First-principles data

Y6Mg3O2N2Se6F2 in P-1 by r2SCAN+rVV10 -> compression modulus 80 GPa
AlB2-type zirconium diboride by DFT-r2SCAN -> compression modulus 243 GPa; vs expt.: bulk modulus = 240.1 GPa (single crystal, 300 K, rectangular parallelepiped resonance)
aluminium arsenate in P21/c by DFT-r2SCAN -> compression modulus 114 GPa; vs expt.: AlAsO4 (low-quartz type, P3121): bulk modulus = 36 GPa (single crystal, single-crystal X-ray diffraction in diamond-anvil cell)
In4GeS3 in I4/mmm by DFT-r2SCAN -> compression modulus 67 GPa
Rh5Bi8 in P-1 by DFT-r2SCAN -> compression modulus 66 GPa
gadolinium monoxide in R-3m by r2SCAN+rVV10 -> compression modulus 110 GPa
Na2Ti4Nb4VN11 in R-3m by DFT-r2SCAN -> compression modulus 219 GPa
LaPdGe in P63/mmc by DFT-r2SCAN -> compression modulus 91 GPa
Mn3Si2O(PO4)6 in R-3c by r2SCAN+U -> compression modulus 65 GPa
Zr3C in R-3m by DFT-r2SCAN -> compression modulus 115 GPa
YB6 in Pm-3m by DFT-r2SCAN -> compression modulus 180 GPa; vs expt.: bulk modulus = 165.9 GPa (cubic CaB6-type, 300 K, synchrotron X-ray diffraction in diamond anvil cell)
HfTaB4 in P6/mmm by DFT-r2SCAN -> compression modulus 286 GPa